Ag₅CuO₂Te (space group P4/mmm) by PBEsol (remark: without LO-TO splitting) => top zone-centre optical mode 641 cm⁻¹
Mn₂CoPt (space group P4/mmm) by PET-OMat-S (machine-learned potential) (remark: without LO-TO splitting) => top zone-centre optical mode 265 cm⁻¹
TiTaCo₅Pt (space group Pmm2) by EAM (force field) (remark: without LO-TO splitting) => top zone-centre optical mode 312 cm⁻¹
Hf₂ScN (space group P6₃/mmc) by HSE06 (remark: without LO-TO splitting) => top zone-centre optical mode 484 cm⁻¹
YSc₂InAs (space group P4/mmm) by BLYP (remark: without LO-TO splitting) => top zone-centre optical mode 374 cm⁻¹
Hg₃Zn₃Se₅Te (space group P3m1) by SevenNet-0 (machine-learned potential) (remark: without LO-TO splitting) => top zone-centre optical mode 192 cm⁻¹
Sr₃Mg₄Y (space group P4/mmm) by SevenNet-l3i5 (machine-learned potential) (remark: without LO-TO splitting) => top zone-centre optical mode 165 cm⁻¹
Li₃SbO₄ (space group C2/m) by optPBE-vdW (remark: without LO-TO splitting) => top zone-centre optical mode 662 cm⁻¹
half-Heusler MgCuSb (space group F4̄3m), +3% (001) biaxial strain by PBEsol (remark: without LO-TO splitting) => top zone-centre optical mode 233 cm⁻¹
ordered Sr₂Sn₀.₇₅Ge₀.₂₅P₂ (space group P1) by PET-OMat-S (machine-learned potential) (remark: without LO-TO splitting) => top zone-centre optical mode 304 cm⁻¹
LaPd₂GeSb (space group P4/nmm) by PBEsol (remark: without LO-TO splitting) => top zone-centre optical mode 233 cm⁻¹
SiO₂ (space group P2₁/c) by r²SCAN (remark: without LO-TO splitting) => top zone-centre optical mode 1265 cm⁻¹; vs lab value: SiO2 (rutile (stishovite), P42/mnm): highest zone-centre phonon 967 cm⁻¹ (Raman scattering)